DFT results

## La4BiO4(SO4)(OH)S2 (Pc)
HSE06 results
calculated energy gap: 3.0 eV

## LaBiS3 (lanthanum bismuth sulfide) (P21/m, #11)
HSE06 results
calculated energy gap: 2.2 eV

## scandium(III) chloride (ScCl3) (R-3, #148)
HSE06 results
calculated energy gap: 5.2 eV

## Lu2Cu2HgSe5 (R3m)
HSE06 results
calculated energy gap: 1.4 eV

## spinel cadmium gallate (Fd-3m, #227)
HSE06 results
calculated energy gap: 3.4 eV
measured: band gap 3.5 eV (powder, diffuse reflectance)

## Rb4UO5 (rubidium uranium oxide) (I4, #79)
HSE06 results
calculated energy gap: 4.0 eV

## K3NaF4 (Fmm2)
r2SCAN results
calculated energy gap: 6.7 eV

## BiLi2S4Sb (C2, #5)
HSE06 results
calculated energy gap: 0.9 eV

## K3TlAl4Te8 (potassium thallium aluminum telluride) (Cc, #9)
HSE06 results
calculated energy gap: 2.6 eV

## InB5O8(OH)2 (C2)
HSE06 results
calculated energy gap: 6.7 eV

## Rb4ThO4 (rubidium thorium oxide) (C2/m, #12)
HSE06 results
calculated energy gap: 2.3 eV

## BaSn2Bi2Sb2 (barium tin bismuth antimonide) (R-3m, #166)
r2SCAN+rVV10 results
calculated energy gap: 0.0 eV

## Na2CrO4 (R-3)
r2SCAN results
calculated energy gap: 3.2 eV

## Li-La-Bi compound Li3LaBi2 (P-3m1, #164)
r2SCAN+rVV10 results
calculated energy gap: 0.4 eV

## NbSbSi (P4/nmm, #129)
r2SCAN results
calculated energy gap: 0.0 eV

## lithium metatitanate (Li2TiO3) (Imm2, #44)
DD-r2SCANH results
calculated energy gap: 5.0 eV